Simulation summary

- AgCuIn2 in Pmm2, at 16 GPa: MACE-MPA-0 (machine-learned potential) volume 17 Å³ per atom
- TiF2Cl2 in Cmmm, -1% biaxial strain in the (010) plane: DFT-LDA (remark: doubtful) hole mass (harmonic mean over directions) 1.405 m_e
- Hf3ZrTi2N6 in P-1, +0.8% biaxial strain in the (001) plane: r²SCAN longest distance from N to its first shell of neighbours 2.272 Å, strain normal to the (001) plane -0.600 %
- W2MoSi6 in C222, -1% biaxial strain in the (010) plane: GGA-PBEsol lowest optical phonon at the zone centre (negative if imaginary) 159.2 cm⁻¹
- Sr2SnTiO6 in P4/mmm: GGA-PBEsol bulk modulus 170 GPa
- L12 FePt3: WC (remark: not the ground state) net magnetic moment 1.1 μB per atom [experiment: FePt3 (disordered fcc, Fm-3m): saturation moment per atom 1 μB (disordered by cold working, low temperature)]
- Co2RuSi6 in Immm: DFT-LDA volume 13 Å³ per atom
- cubic PbTiO3 in Pm-3m: r²SCAN volume 12 Å³ per atom [experiment: PbTiO3 (P4mm): volume 12.66 Å³/atom (90 K, diffraction)]